With r2SCAN+rVV10, we obtain for CuMgSi3N5 [Cc] a bulk modulus of 197 GPa.

Calculations on perovskite barium zirconium sulfide with r2SCAN+rVV10 yield a bulk modulus of 78 GPa.

With r2SCAN, we obtain for K2Ti2O5 (potassium dititanate) [Pbam] a bulk modulus of 87 GPa.

Calculations on Li4Zn3S5 [R3m] with r2SCAN yield a bulk modulus of 52 GPa.

Calculations on Ni2GaSi [Fm-3m] with r2SCAN yield a bulk modulus of 189 GPa.

With r2SCAN+U, we obtain for pseudobrookite ferric titanate a bulk modulus of 189 GPa.

With LDA, we obtain for ordered W0.5Mo0.5Re [Fm-3m] a bulk modulus of 357 GPa.

Calculations on Ti2TaC3 [P-3m1] with r2SCAN yield a bulk modulus of 285 GPa.

With r2SCAN+rVV10, we obtain for ordered CdTe0.8Se0.2 [P3m1] a bulk modulus of 44 GPa.

With r2SCAN, we obtain for NaCa4Ag2Te6 [P-3m1] a bulk modulus of 34 GPa.

Calculations on Re7CN2 [P-6m2] with r2SCAN yield a bulk modulus of 389 GPa.

With r2SCAN, we obtain for ordered Zr0.5Ti0.5Ni [Amm2] a bulk modulus of 152 GPa.

Calculations on TaReIr2 [Pmm2] with r2SCAN yield a bulk modulus of 342 GPa.

With r2SCAN, we obtain for triclinic copper tungstate [P-1] a bulk modulus of 117 GPa. In the lab, it shows a bulk modulus of 139 GPa (triclinic cuproscheelite, high-pressure powder x-ray diffraction).

Calculations on ordered Hg0.25Zn0.75Te [P-43m] with r2SCAN yield a bulk modulus of 47 GPa.

Calculations on CsYMgTe3 [Cmcm] with r2SCAN+rVV10 yield a bulk modulus of 21 GPa.